Simulation summary

1. 1T-tin diselenide (space group P3̄m1, no. 164), under biaxial strain of +2.4% in the (0001) plane, other dimensions fixed: revPBE+D3(BJ) strain energy per atom 11.60 meV atom⁻¹, avg. in-plane stress (+ = tension) 3.008 GPa
2. Na3Li3As2 (space group P3m1): PBE hole eff. mass (directional harmonic avg.) 0.294 m0, arithmetic mean of the Voigt and Reuss shear moduli 8.03 GPa, modulus of elasticity (Hill average) 21.90 GPa, stiffness matrix element C11 41.22 GPa, stiffness matrix element C12 32.67 GPa
3. alpha-B (space group R-3m), +1.5% uniaxial strain along [1-100], other dimensions held: PBEsol (remark: without LO-TO splitting) highest phonon wavenumber at q = 0 (without LO–TO splitting) 1174 cm⁻¹
4. Sc₅AlN₆ (space group P31m, no. 157): PET-MAD-S 1.6 (machine-learned potential) stiffness matrix element C44 140.8 GPa, Poisson's ratio (Voigt–Reuss–Hill average) 0.303, longitudinal sound speed in the polycrystalline material 8.328 km/s, polycrystalline shear wave velocity 4.425 km/s, Debye temperature ΘD from the average sound velocity 629.5 K
5. MgAs₂O₆ (space group P4₂/mnm, no. 136): MACE-MPA-0 (machine-learned potential) bulk modulus K 175 GPa
6. Hf2TiS3Se3 (space group P3m1): GLLB-SC average electron effective mass 0.81 m0
7. Hf₂PtS₅Se, 2D slab: PBE (remark: doubtful) CBM depth below vacuum 4.83 eV
8. HfSiO4 (space group P63mc): PET-MAD-S 1.6 (machine-learned potential) atomic volume 22.9 Å3/atom; vs measured: HfSiO4 (I41/amd): volume = 10.73 Å³/atom (diffraction)
9. cubic rubidium zinc fluoride, (111) in-plane biaxial strain of +1.5%: PBE atomic volume 15.0 Å3/atom; vs measured: unstrained RbZnF3 (P63/mmc): volume = 14.50 Å³/atom (diffraction)
10. BiAsTe₂ (space group P3m1, no. 156): PBE+D3(BJ) (remark: doubtful) arithmetic mean of the Voigt and Reuss shear moduli 30.12 GPa, modulus of elasticity (Hill average) 74.51 GPa, stiffness matrix element C11 91.42 GPa, stiffness matrix element C12 22.36 GPa, stiffness matrix element C13 33.73 GPa, stiffness matrix element C33 64.66 GPa
11. GaSc₅N₆ (space group Amm2, no. 38): PBEsol hole eff. mass (directional harmonic avg.) 0.363 m0
12. Cs4NaLiSb2Cl12 (space group I4/mmm), -3% uniaxial strain along [001]: PBEsol a-axis lattice constant 10.71 Å, lattice parameter c 10.26 Å, ρ 3.469 g cm⁻³, mean nearest-neighbour (NN) spacing 2.793 Å, smallest first-neighbour distance of cesium 3.709 Å, distance from cesium to the furthest atom in its first coordination sphere 3.792 Å
13. tantalum pentoxide (space group Pmm2, no. 25), [100], [001] shear strain component = +3%: PBE calculated minimum direct energy gap 2.626 eV; vs measured: unstrained Ta2O5 (Amm2): band gap = 4.0 eV (powder, diffuse reflectance)
14. HfSeTe (space group P6̄m2, no. 187), (0001) in-plane biaxial strain of -1%: LDA atomic volume 25.3 Å3/atom
15. B1 silver chloride: MACE-MPA-0 (machine-learned potential) atomic volume 22.3 Å3/atom; vs measured: volume = 21.33 Å³/atom (diffraction)
16. ordered Ta₀.₅Nb₀.₅N (space group P3m1, no. 156), +1% [112̄0] uniaxial strain: AM05 DOS within ~0.4 eV of EF 0.196 states/eV per atom
17. Fe₂PtNi₉ (space group P4/mmm, no. 123): MACE-MPA-0 (machine-learned potential) (remark: without LO-TO splitting) highest phonon wavenumber at q = 0 (without LO–TO splitting) 257 cm⁻¹
18. CrVCN (space group P4/mmm, no. 123): LDA DOS within ~0.2 eV of EF 0.891 states/eV per atom, average Fermi velocity 2.879 10⁵ m/s, max. atomic spin moment ms 0.000 μ_B
19. PdNiGe (space group P6₃/mmc, no. 194): PBE E_form -0.19 eV/atom
20. dicesium trisulfide (space group Cmc2₁, no. 36), [010], [001] shear strain component = +3.6%: HSE06@PBE calculated Eg 2.40 eV
21. ordered Cd₀.₄Zn₀.₆O (space group Immm, no. 71), 4 GPa: PBE atomic volume 11.8 Å3/atom
22. BiPSTe₂ (space group R3m, no. 160): PBE+D3(BJ) arithmetic mean of the Voigt and Reuss shear moduli 24.99 GPa, modulus of elasticity (Hill average) 62.64 GPa, stiffness matrix element C11 89.44 GPa, stiffness matrix element C12 30.32 GPa, stiffness matrix element C13 27.46 GPa, stiffness matrix element C33 48.96 GPa
23. PtCu₃Sn₄ (space group P2/m, no. 10): PBEsol atomic volume 18.8 Å3/atom
24. Gd2GeSi (space group Amm2), -1.6% biaxial strain in the (001) plane: PET-OMat-S (machine-learned potential) atomic volume 22.6 Å3/atom
25. ScH3O3 (space group P63/m): PBEsol static dielectric constant κ 19.1
26. TiAl3-type VPd₃: PBE (remark: not the ground state) free-carrier plasma energy in the c direction 3.517 eV, direction-averaged resistivity scaling figure of merit (ρ0λ) 11.10 10⁻¹⁶ Ω m², product of resistivity and electron mean free path in the ab plane 9.487 10⁻¹⁶ Ω m², (ρλ)_c 16.81 10⁻¹⁶ Ω m²
27. strontium zirconate (space group Pm3̄m, no. 221), 5 GPa: GW (G₀W₀@PBE) calculated minimum direct energy gap 5.332 eV
28. MgZrOs2C4 (space group P4mm), -1% biaxial strain in the (110) plane: PBE ε⊥ (normal to the (110) plane) 1.209 %
29. ZnP2O6 (space group Cc), -1% uniaxial strain along [100]: PBEsol distance from oxygen to the furthest atom in its first coordination sphere 1.615 Å, average lateral strain 0.199 %
30. WTiO₄ (space group Cmmm, no. 65), under uniaxial strain of +3% in the [001] direction, other dimensions fixed: PBEsol mean nearest-neighbour (NN) spacing 1.988 Å, smallest first-neighbour distance of tungsten 1.965 Å, distance from tungsten to the furthest atom in its first coordination sphere 2.029 Å
31. Pb₂CGe (space group P4̄m2, no. 115): PET-OMAD-S (machine-learned potential) (remark: without LO-TO splitting) highest phonon wavenumber at q = 0 (without LO–TO splitting) 420 cm⁻¹
32. Zr₃Cu₂Zn (space group Fd3̄m, no. 227), 3 GPa: PBE DOS within ~0.4 eV of EF 0.980 states/eV per atom